DFT results

* ordered In0.25Al0.75Sb [Amm2], ε_[001] = +1%, uniaxial: PET-OMAD-S (machine-learned potential) strain energy per atom 0.483 meV atom⁻¹, applied uniaxial stress (σ > 0 for tension) 0.505 GPa
* Sr2ZrSnO6 [C2/m], biaxial ε_∥ = +1.5%, (001) plane: DFT-PBE strain energy per atom 4.718 meV atom⁻¹, average of the two in-plane principal stresses (tension taken as positive) 3.784 GPa
* SrPd2Ge2 [I4/mmm], at 8 gigapascals: DFT (LDA) density of states within about 0.2 eV of the Fermi energy 0.576 states/eV per atom
* MgAg2SiS4 [I-4]: DFT-PBEsol volume 21.0 Å3/atom
* SrZn2Ge2 [I4/mmm], ε_[100] = -2%, uniaxial: DFT-PBEsol density of states within about 0.2 eV of the Fermi energy 0.255 states/eV per atom, strain energy per atom 2.307 meV atom⁻¹, applied uniaxial stress (σ > 0 for tension) -1.936 GPa
* Ag2FeNi3O8 [R-3m]: DFT (LDA) volume 10.0 Å3/atom
* Cd2NF [P-3m1]: DFT (LDA) calculated bandgap 0.00 eV; vs experiment: Cd2NF (alloy, Fm-3m): optical gap = 2.48 eV (298 K, UV-vis diffuse reflectance)
* Y2Zr2O7 [Fd-3m], -2.4% biaxial strain in the (001) plane: DFT (r2SCAN) (remark: doubtful) hole effective mass (harmonic mean over directions) 0.845 m_e